Simulation summary

1. ordered Mg$_{0.5}$Cd$_{0.5}$S$_{0.5}$Se$_{0.5}$(11$\bar{2}$0) surface in P3m1, d$_{slab}$ = 8.3 Å: DFT-PBEsol calculated min. direct gap 2.299 eV
2. rutile HfO2 in P42/mnm, N substituting for O, 1 in 16: DFT-PBEsol a 4.856 Å, lattice parameter c 3.221 Å, mean dopant–neighbour distance over the 3 closest atoms 2.137 Å, atomic volume change ΔΩ/Ω$_0$ 0.803 %
3. SnGe$_2$O$_6$ in C2: DFT-PBE cell volume per atom 22 Å3/atom
4. Co3NiSi8 in Pm-3m: DFT-PBEsol density of states within about 0.4 eV of the Fermi energy 0.266 states/eV per atom
5. wolframite-type scandium orthotantalate(0 0 1) surface, d$_{slab}$ = 10.2 Å: DFT-PBE IP 6.7 eV
6. Ti$_2$Al$_2$CN(0 1 0) surface in Imm2, d$_{slab}$ = 6.2 Å: DFT-PBEsol work function 3.8 eV
7. PtSeTe(11$\bar{2}$0) surface in P3m1, d$_{slab}$ = 7.8 Å: optB88-vdW work function 5.1 eV
8. Ge2SSe in Pmc21: rev-vdW-DF2 electron effective mass 0.24 m_e
9. KNaI2 in R-3m, (11-20) surface, 9.4 Å film: DFT-PBEsol IP 5.6 eV
10. NaCuSe in Cmme, neutral Na vacancy, under +0.8% of biaxial strain in the (110) plane, 24-atom cell: DFT-PBE average outward relaxation of the first-neighbor shell around the defect -0.035 Å, greatest distance moved by any host atom 0.090 Å
11. ordered Hf$_{0.5}$Zr$_{0.5}$Se$_2$ in C2/m, two-dimensional crystal, 2 ML: DFT-PBEsol IP 5.6 eV
12. PdNiSi2 in Pmc21, (010) surface, 17.5 Å film: DFT-PBEsol surface formation energy 2.1 J/m^2
13. ordered Ge$_{0.1}$Si$_{0.9}$ in Cm, neutral Si-site vacancy (site 2 of 9), Si-rich limit, 30-atom supercell: SCAN (remark: doubtful: it includes the strain energy of another functional's geometry) ΔE$_f$ 4.3 eV
14. wurtzite ZnO in P63mc, (10-10) surface, 11.2 Å film: DFT-PBEsol EA 5.0 eV [measured: electron affinity = 4.6 eV ((10-10) face)]
15. ordered BaI$_{0.25}$Cl$_{1.75}$ in Pm: DFT (LDA) incompressibility 41 GPa
16. beta-Sn3N4 in P63/m, (0001) surface, 5.2 Å film: DFT-PBEsol ⟨d$_{NN}$⟩ 2.011 Å, film thickness measured between the outermost atomic centers 4.791 Å, shortest interatomic contact 1.940 Å